crystal & symmetry & case & method & result & experiment \\
\hline
Ag6AsPS6 & R3 & - & DFT (r2SCAN) & computed E_g (direct) 1.894 eV & - \\
CsK2RhO2 & I4/mmm & +1% biaxial strain in the (001) plane & DFT (r2SCAN) & total magnetic moment per atom 0.33 μB/atom & - \\
zirconium platinum germanide ZrPtGe & Pnma, #62 & -1% (001) biaxial strain & TASK & computed energy gap 0.00 eV & - \\
titanium zirconium molybdenum sulfide Ti2ZrMoS8 & P2/m, #10 & - & DFT (LDA) & computed energy gap 0.00 eV & - \\
double perovskite Ca3O6W & - & +0.5% (100) biaxial strain & DFT (PBEsol) & average volume per atom 12.8 A^3/atom & unstrained Ca3O6W (P21/c): volume = 12.91 Å³/atom (diffraction) \\
indium tin nitride In2SnN & P6_3/mmc, #194 & - & DFT (r2SCAN) & mass per unit volume 7.470 g/cm³; avg. NN distance r_NN 2.618 angstrom; unit-cell edge length a 3.373 angstrom; cell parameter along the c axis 16.35 angstrom; In-site bond length averaged over the 3 nearest neighbours 2.372 angstrom & - \\
La3Mg5ScGa6 & F222 & on the lattice of La3Y5ScGa6 & DFT (r2SCAN) & DOS within ~0.4 eV of E_F 0.540 states/eV per atom & - \\
RhAgNiAl5 intermetallic & P3m1, #156 & 6 GPa & DFT (PBEsol) & average volume per atom 14.4 A^3/atom & - \\
Sc6PtTe2 & P-62m & - & PET-OMAD-S (machine-learned potential) & heat of formation -0.92 eV atom⁻¹ & - \\
manganese germanide Mn7Ge & Fm-3m, #225 & - & PBEsol+SOC & total magnetic moment per atom 2.85 μB/atom & - \\
platinum vanadium sulfide PtV2S6 & C2/m, #12 & +2% [010] uniaxial strain & vdW-DF & DOS within ~0.2 eV of E_F 0.192 states/eV per atom & - \\
lutetium iron germanide LuFeGe2 & Cmcm, #63 & - & DFT (PBEsol) & heat of formation -0.46 eV atom⁻¹ & - \\